DFT results

HSE06@PBE run on Hf₃Ge₃N₈ [C2] finished: computed band-gap energy = 3.0 eV
GGA-PBE run on VNbO₄ [I4̄m2], AFM, alternating (001) planes finished: magnetization M = 0.0 μB/atom
MACE-MPA-0 (machine-learned potential) run on Ag₂PtSn [F4̄3m] finished: formation energy = -0.1 eV atom⁻¹
GGA-PBE run on MoAl5 [P6322] finished: length of lattice vector a = 4.912 Å, c-axis lattice parameter = 8.886 Å, crystallographic density Dx = 4.129 g/cm³, avg. NN distance rNN = 2.756 Å [expt.: a = 4.912, c = 8.86 Å (diffraction); MoAl5 (phase not stated): density = 3.981 g/cm³ (X-ray)]
GGA-PBE run on GaAs finished: computed smallest direct gap = 0.169 eV [expt.: band gap = 1.42 eV (zincblende, 297 K, earlier measurement quoted from literature)]
GW (G₀W₀@PBE) run on hexagonal BN, under biaxial strain of +1.5% in the (0001) plane finished: computed band-gap energy = 4.7 eV [expt.: unstrained BN (hexagonal, P63/mmc): band gap = 5.96 eV (quasi-direct)]
DFT-LDA run on Tl5Bi3 [I4/mcm], -0.75% uniaxial strain along [100] finished: c-axis lattice parameter = 13.93 Å, crystallographic density Dx = 11.75 g/cm³, avg. NN distance rNN = 3.232 Å, minimum first-shell distance around Tl = 3.160 Å, first-shell Tl bond distance (max.) = 3.873 Å, average lateral strain = 0.352 %
SevenNet-0 (machine-learned potential) run on GaAl2BAs4 [P3m1] finished: modulus of rigidity (Hill average) = 29.48 GPa, Hill Young's modulus EH = 77.20 GPa, elastic constant C11 = 99.63 GPa, elastic constant C12 = 48.10 GPa, elastic constant C13 = 42.26 GPa, elastic constant C33 = 149.3 GPa
GGA-PBEsol run on Ta2NS [Amm2], +2.4% uniaxial strain along [010], other dimensions held finished: avg. NN distance rNN = 2.171 Å, minimum first-shell distance around N = 1.981 Å, first-shell N bond distance (max.) = 2.308 Å
GGA-PBE run on ordered Mg₀.₅Zn₀.₅S₀.₇₅Se₀.₂₅ [Amm2], (100)-plane biaxial strain: +2%, cell clamped out of plane finished: directionally averaged hole effective mass (harmonic mean) = 0.507 m_e, strain energy = 7.179 meV per atom, ⟨σ∥⟩ (tension positive) = 2.576 GPa
HSE run on CdI₂, nanosheet, under an in-plane biaxial strain of +1.6% finished: electron affinity χ = 3.5 eV
r²SCAN run on CuZnO2 [Cm], at 12 GPa finished: DOS within ~0.2 eV of EF = 0.672 states/eV per atom
r²SCAN run on ordered Zr₀.₅Ti₀.₅PdSi₂ [Pm], under biaxial strain of +1% in the (100) plane finished: length of lattice vector a = 4.931 Å, b lattice parameter = 3.572 Å, c-axis lattice parameter = 7.219 Å, crystallographic density Dx = 6.070 g/cm³, avg. NN distance rNN = 2.453 Å, minimum first-shell distance around Ti = 2.576 Å
PBE+D3(BJ) run on W₃TiS₂Se₆ [P3m1] finished: average volume per atom = 19 Å³ per atom
r²SCAN run on CuGaTe₂ [C2/m] finished: formation energy = -0.1 eV atom⁻¹ [expt.: CuGaTe2 (I-42d): formation enthalpy = -168.2 kJ/mol]
SevenNet-l3i5 (machine-learned potential) run on Ta₂Nb₂CN₃ [P6̄m2], under biaxial strain of +1.6% in the (0001) plane finished: average volume per atom = 11 Å³ per atom